First-principles data

PET-OMAD-S (machine-learned potential) run on Mg2PI (R-3m, No. 166) finished: bulk modulus = 46 GPa
PET-OMAD-S (machine-learned potential) run on 3C-SiC, at 2 GPa finished: bulk modulus = 221 GPa [experiment: SiC (zinc blende (3C, beta), F-43m) at ambient pressure: bulk modulus = 225 GPa (quoted earlier experiment)]
PBEsol run on hexagonal-diamond Ge, relaxed from the hexagonal diamond structure finished: bulk modulus = 66 GPa [experiment: Ge (4-coordinated, Fd-3m): bulk modulus = 75 GPa]
PBEsol run on MgZnO2 (R-3m), +0.8% uniaxial strain along [1-100] finished: bulk modulus = 170 GPa
PET-OMAD-S (machine-learned potential) run on fcc Ir finished: bulk modulus = 386 GPa [experiment: bulk modulus = 358 GPa (298 K)]
PET-OMAD-S (machine-learned potential) run on B20 PtAl (P213) finished: bulk modulus = 183 GPa
PBEsol run on blue gold (AuIn2), at 1 GPa finished: bulk modulus = 77 GPa
PET-OMAD-S (machine-learned potential) run on ScCuS2 (P3m1, No. 156) finished: bulk modulus = 92 GPa
PBEsol run on ZnCNi3 (Pm-3m) finished: bulk modulus = 220 GPa
r2SCAN run on HfZr2N3 (I4/mmm) finished: bulk modulus = 266 GPa
PBEsol run on 3R-AgInO2, +4.5% equibiaxial strain in (0001) finished: bulk modulus = 98 GPa
PET-OMAD-S (machine-learned potential) run on cubic Mg2Sn, at 0.5 GPa finished: bulk modulus = 46 GPa [experiment: Mg2Sn (Fm-3m) at ambient pressure: bulk modulus = 41 GPa]
LDA run on B2 CuPd (Pm-3m) finished: bulk modulus = 205 GPa
PET-OMAD-S (machine-learned potential) run on ordered ScSe0.75S0.25 (Pm-3m, No. 221) finished: bulk modulus = 93 GPa
PET-OMAD-S (machine-learned potential) run on α-Ti (P63/mmc) finished: bulk modulus = 109 GPa [experiment: bulk modulus = 105.1 GPa (isothermal)]
PBEsol run on ZnO (F-43m), +3% biaxial strain in the (111) plane finished: bulk modulus = 123 GPa [experiment: unstrained ZnO (wurtzite, P63mc): bulk modulus = 139 GPa]
PET-OMAD-S (machine-learned potential) run on ordered AlP0.5Sb0.5 (P3m1, No. 156) finished: bulk modulus = 62 GPa
PBEsol run on LiAuSn (P63/mmc, No. 194) finished: bulk modulus = 71 GPa
PET-OMAD-S (machine-learned potential) run on cubic Rb2S finished: bulk modulus = 19 GPa
PBEsol run on zinc blende AlSb, under uniaxial strain of +3% in the [001] direction finished: bulk modulus = 51 GPa [experiment: unstrained AlSb (F-43m): bulk modulus = 56 GPa]
PBEsol run on ZnSiN2 (R3m, No. 160), -4.5% equibiaxial strain in (0001) finished: bulk modulus = 238 GPa
PET-MAD-S 1.6 (machine-learned potential) run on TiWMoC2 (R3m, No. 160) finished: bulk modulus = 243 GPa
LDA run on Mg3PbS4 (Pm-3m, No. 221) finished: bulk modulus = 75 GPa
PBEsol run on rock salt NaF, at 4.5 GPa finished: bulk modulus = 70 GPa [experiment: NaF (Fm-3m) at ambient pressure: bulk modulus = 51.4 GPa (4.2 K)]
PBEsol run on In2NAs (P-4m2) finished: bulk modulus = 83 GPa
PBEsol run on ordered Rb0.25K0.75H (Pm-3m, No. 221) finished: bulk modulus = 14 GPa
r2SCAN run on rock salt LaTe (Fm-3m, No. 225) finished: bulk modulus = 58 GPa [experiment: bulk modulus = 55 GPa]
PET-OMAD-S (machine-learned potential) run on ordered NaMg0.5Zn0.5As (P-4m2, No. 115) finished: bulk modulus = 36 GPa
PBEsol run on ordered Si0.5Ge0.5 (P-6m2, No. 187), -1.2% equibiaxial strain in (10-10) finished: bulk modulus = 88 GPa
PET-OMAD-S (machine-learned potential) run on chalcopyrite AgGaSe2 (I-42d) finished: bulk modulus = 57 GPa [experiment: bulk modulus = 65 GPa (chalcopyrite)]
PBEsol run on ScAlN2 (P4/nmm) finished: bulk modulus = 224 GPa
PBEsol run on ordered YCd0.25Hg0.75 (Im-3m, No. 229) finished: bulk modulus = 71 GPa